Computed values

Ti₂TaW₅ (No. 131)
functional: r2SCAN
atomic volume: 16.1 Å^3/atom

SeO₄ (No. 15)
functional: PET-OMat-S+D3(BJ) (machine-learned potential)
remark: not the ground state
atomic volume: 16.0 Å^3/atom

monoclinic zirconia (No. 14), -3% axial strain in the [001] direction
functional: r2SCAN
atomic volume: 11.6 Å^3/atom
experiment: unstrained ZrO2 (P21/c): volume = 11.70 Å³/atom (diffraction)

Ti3WCu2 (P4/mmm)
functional: BLYP
atomic volume: 15.7 Å^3/atom

Ti₄Ta₄TeSe₃ (No. 107)
functional: BEEF-vdW
atomic volume: 20.2 Å^3/atom

BaSrScTiO₆ (No. 216)
functional: HSE06
atomic volume: 13.2 Å^3/atom

InGa₂Sb₃N₆ (No. 38)
functional: r2SCAN
atomic volume: 15.4 Å^3/atom

InAlGe2O7 (C2/m)
functional: PBEsol
atomic volume: 11.6 Å^3/atom

infinite-layer CaCoO₂ (No. 123), pressure: 4 GPa
functional: r2SCAN
atomic volume: 11.2 Å^3/atom

SiTe2 (Pa-3), -0.8% uniaxial strain along [111]
functional: HSE06
atomic volume: 25.3 Å^3/atom

Ga₃Al₂As₅ (No. 119), (001) plane strained biaxially by +1%
functional: GFN1-xTB (tight binding)
atomic volume: 23.3 Å^3/atom

Cs2KGaF6 (Fm-3m), +2% uniaxial strain along [001]
functional: PBEsol
atomic volume: 18.1 Å^3/atom